First-principles data

- Pb3Y (space group Pm-3m): PBE bulk modulus 49 GPa
- GaB5N3As3 (space group P-6m2): rev-vdW-DF2 volume 13.9 Å³ per atom
- TaSiAs (space group P4/nmm), -0.5% biaxial strain parallel to (001): PBEsol strain normal to the (001) plane 0.262 %
- In2Al5AsSb4P2 (space group Cm), -1% uniaxial strain along [100]: MACE-MPA-0 (machine-learned potential) energy relative to the unstrained cell 0.428 meV/atom, uniaxial stress, positive in tension -0.494 GPa
- BaSnO3 (space group Imma), started as Pnma: PBEsol energy of formation -2.30 eV per atom
- TaGdCa2O6 (space group P2_1/c): PBE+U net moment 0.70 μB per atom
- Ni2PtPdO4 (space group C2/m), -2.4% biaxial strain parallel to (100): PBE density of states within about 0.2 eV of the Fermi level 0.651 states/eV per atom
- portlandite CaH2O2: rSCAN mean electron mass 0.49 electron masses
- B2 RuTa (space group Pm-3m): PBE volume 16.0 Å³ per atom [experimental value: volume = 16.19 Å³/atom (diffraction)]
- WMoB8 (space group C2/m), uniaxial strain ∥ [001]: +2.4%, transverse dimensions constant: PET-MAD-S 1.6 (machine-learned potential) energy relative to the unstrained cell 11.58 meV/atom, uniaxial stress, positive in tension 17.36 GPa
- AgIn2 (space group I4/mcm): rev-vdW-DF2 volume 25.2 Å³ per atom [experimental value: volume = 22.17 Å³/atom (diffraction)]
- GeSc2Sb2Te7 (space group P3m1): LDA volume 29.1 Å³ per atom
- 4H-ZnS (space group P6_3mc), -2.25% biaxial strain parallel to (0001): rSCAN volume 18.9 Å³ per atom [experimental value: unstrained ZnS (4-layer polytype, P63mc): volume = 19.81 Å³/atom (diffraction)]
- TaSnS2Se2 (space group P3m1): PBE+D3(BJ) density of states at the Fermi level 0.486 states/eV per atom
- InBN2 (space group P3m1): PBEsol (remark: doubtful: the cell is unstable against strain in DFT) elastic constant C11 -1516 GPa, elastic constant C12 1881 GPa, elastic constant C13 111.3 GPa, elastic constant C33 576.2 GPa, elastic constant C44 24.34 GPa
- Zn2CaO3 (space group P3m1): PBEsol mean electron mass 0.27 electron masses
- ZrAsBr, atomically thin sheet, both in-plane lattice constants changed by +2%: PBEsol lowest optical phonon at the zone centre (negative if imaginary) 88.78 cm⁻¹
- TiN (space group Fm-3m), in the HfN lattice: PBEsol elastic constant C44 135.3 GPa, Poisson's ratio (Hill average) 0.152, longitudinal speed of sound in a polycrystal 7.607 km/s, transverse speed of sound in a polycrystal 4.874 km/s, elastic Debye temperature 710.0 K [experimental value: unstrained TiN (cubic, Fm-3m): Poisson's ratio = 0.19; unstrained TiN (rock-salt (B1), Fm-3m): Debye temperature = 636 K]
- TiO2 (space group Fd-3m): SevenNet-0 (machine-learned potential) energy of formation -3.04 eV per atom [experimental value: TiO2 (phase not stated): formation enthalpy = -912 kJ/mol (298 K)]
- Mn2BaSb2 (space group I4/mmm), +1.2% [110] uniaxial strain: PBEsol (remark: not the ground state) density of states within about 0.2 eV of the Fermi level 0.876 states/eV per atom, spin polarisation near the Fermi level -43.12 %, largest spin moment on one atom 3.392 μB, energy relative to the unstrained cell 0.547 meV/atom, uniaxial stress, positive in tension 0.592 GPa [experimental value: unstrained Mn2BaSb2 (tetragonal ThCr2Si2-type, I4/mmm): ordered moment = 3.83 μB (single crystal, for Mn, 6 K, single-crystal neutron diffraction)]
- SnTiPb2O6 (space group P4/mmm): PBEsol (remark: without LO-TO splitting) top optical phonon 742 cm⁻¹
- Rb6MnO4 (space group P63mc): PET-OMat-S (machine-learned potential) (remark: not the ground state) lowest optical phonon at the zone centre (negative if imaginary) 31.80 cm⁻¹
- Li2PdP2O7 (space group Imma): rSCAN (remark: doubtful: it includes the strain energy of another functional's geometry) energy of formation -2.20 eV per atom
- Pb2Ge2Se3Te3 (space group Cm), +3% [010] uniaxial strain: LDA density of states within about 0.2 eV of the Fermi level 0.503 states/eV per atom, energy relative to the unstrained cell 3.119 meV/atom, uniaxial stress, positive in tension 1.107 GPa
- zinc blende SiGe, P = 3 GPa: LDA (remark: without LO-TO splitting) top optical phonon 426 cm⁻¹ [experimental value: Si0.5Ge0.5 (diamond-type random alloy, Fd-3m): highest zone-centre phonon = 490 cm⁻¹ (film, 300 K, Raman scattering)]
- Nb2SeC (space group Imm2), in the Nb2SC lattice: PBEsol density of states at the Fermi level 0.196 states/eV per atom, mean Fermi velocity 4.147 10⁵ m/s
- NiRb2Te2 (space group Immm), +1% [010] uniaxial strain: r2SCAN+rVV10 volume 33.2 Å³ per atom
- Tl3SbCl6 (space group Fm-3m), P = 3 GPa: HSE06@PBE computed band gap 1.01 eV
- ZrSi4GeN8 (space group I-4), ε_biax = +1.6% in the (001) plane, all other strains zero: MACE-MPA-0 (machine-learned potential) energy relative to the unstrained cell 7.483 meV/atom, mean in-plane stress, positive in tension 6.523 GPa
- SrCaNF (space group R3m): vdW-DF-cx volume 17.0 Å³ per atom
- HfSiC2 (space group P3m1): r²SCAN mean electron mass 0.72 electron masses
- CuLaAsCl (space group R3m): PET-MAD-S 1.6 (machine-learned potential) elastic constant C11 44.11 GPa, elastic constant C12 23.12 GPa, elastic constant C13 27.01 GPa, elastic constant C33 75.06 GPa, elastic constant C44 -14.49 GPa